According to r²SCAN, rhombohedral C4 Si3 W1 (R3m) has a calculated density of 5.974 g/cm³, a mean NN distance of 1.904 Å, a unit-cell parameter a of 3.093 Å, a lattice constant c of 31.82 Å and a mean distance between the tungsten site and the 4 closest atoms of 2.047 Å.
According to GGA-PBEsol, Ir2Co5 (R-3m) has a magnetic moment per atom of 1.23 μ_B/atom.
When Ir3 Si4 (Rh3Si4 type, Pnma) is measured, the density is 11.36 g/cm³ (powder, X-ray density). At the GGA-PBEsol level, rhombohedral Ir3 Si4 (R3̄m) shows a calculated density of 10.79 g/cm³, a mean NN distance of 2.402 Å, a unit-cell parameter a of 3.725 Å, a lattice constant c of 26.47 Å and a mean distance between the iridium site and the 8 closest atoms of 2.516 Å.
At the HSE06+D3(BJ) level, Hf2NbTe6 (P-31m) (P-31m order with 33% unlike pairs) shows a DOS within ~0.4 eV of EF of 0.315 states/eV per atom.
At the r2SCAN+D3(BJ) level, C8H18As2O4 (C2/m) shows a formation energy per atom of -0.36 eV/atom.
According to GGA-PBEsol, rhombohedral Br1 F6 Na1 (R3̄m) has a formation energy per atom of -1.50 eV/atom.
At the SevenNet-l3i5 (machine-learned potential) level, K2O (P42/mnm) (remark: without LO-TO splitting) shows a top zone-centre optical mode of 286 cm⁻¹.
At the SevenNet-l3i5 (machine-learned potential) level, tetragonal ordered BaTa₀.₅Nb₀.₅O₃ (P4/mmm) shows a formation energy per atom of -2.83 eV/atom.
According to r²SCAN, Fe5BSi2 (I4/mcm) has a polycrystalline transverse sound velocity of 3.968 km s⁻¹ and a Debye temperature from elastic constants of 600.2 K.
At the HSE06+BSE level, trigonal Hf1 Pt1 S3 Te1 (P3m1) (under uniaxial strain of +4.5% in the [0001] direction) shows a median of the energy distribution of optical transitions of 2.786 eV.
At the r²SCAN level, tetragonal Ge3 Pu1 (P4/mmm) shows a DOS within ~0.4 eV of EF of 0.972 states/eV per atom and a largest local magnetic moment (spin contribution) of 5.087 μ_B.
At the MS0 level, Co4ZnGaN2 (P-6m2) (remark: doubtful: it includes the strain energy of another functional's geometry) shows a formation energy per atom of -0.02 eV/atom.
According to vdW-DF2, Sr3Mg2Ag2Bi4 (P-3m1) (+2.4% biaxial strain in the (0001) plane, other dimensions held) has a ΔE vs. the undeformed cell of 10.35 meV atom⁻¹ and an average in-plane normal stress (+ tensile, − compressive) of 1.934 GPa.
According to HSE, orthorhombic sodium selenide (Cmcm) (at the lattice parameters of Ag₂Se) has a computed lowest direct bandgap of 2.666 eV.
At the r²SCAN level, Mg4Zn3CdSe8 (C2) (+4.5% uniaxial strain along [001]) shows an average electron effective mass of 0.17 mₑ.
At the MACE-MPA-0 (machine-learned potential) level, monoclinic Ba2 Sn1 Te3 (C2/c) ((001) in-plane biaxial strain of -1.5%) shows a ΔE vs. the undeformed cell of 3.283 meV atom⁻¹ and an average in-plane normal stress (+ tensile, − compressive) of -0.872 GPa.
According to DFT-LDA, monoclinic Pd1 Se6 V2 (C2/m) has a DOS within ~0.2 eV of EF of 0.695 states/eV per atom.
At the PBEsol+DMFT level, orthorhombic Fe1 La1 Sn2 (Cmcm) shows a largest long-lived d-shell local moment in the paramagnetic state of 1.727 μ_B, an instantaneous d-shell moment (maximum over sites) of 2.217 μ_B and a quasiparticle mass renormalisation of 3.192.
At the HSE level, monoclinic Ba1 O3 Sn2 (C2/c) shows a unit-cell parameter a of 5.716 Å, a unit-cell edge length b of 10.85 Å, a lattice constant c of 8.136 Å, a calculated density of 5.567 g/cm³, a mean NN distance of 2.159 Å and a lattice angle β of the conventional cell of 90.77 degrees.
According to PET-OMat-S (machine-learned potential), orthorhombic ordered In₀.₅Al₀.₂₅Ga₀.₂₅P₀.₅As₀.₅ (Cmm2) has a volume of 24.9 Å³ per atom.
According to SCAN, PbGe4SiN8 (I-4) has a volume of 12.0 Å³ per atom.
At the r²SCAN level, tetragonal ordered Mg₀.₅Zn₀.₅PbTe₂ (I4̄) shows a reciprocal of the direction-averaged inverse hole effective mass of 0.606 mₑ.
According to M06-HF, Sc4C3 (I-43d) (+1.5% biaxial strain in the (001) plane) has a computed lowest direct bandgap of 5.208 eV.
Measurements on HfGeO4 (I41/a) find a bulk modulus of 242 GPa (high-pressure angle-dispersive powder X-ray diffraction). According to AM05, tetragonal hafnium germanate (I4̄m2) has a bulk modulus B of 189 GPa.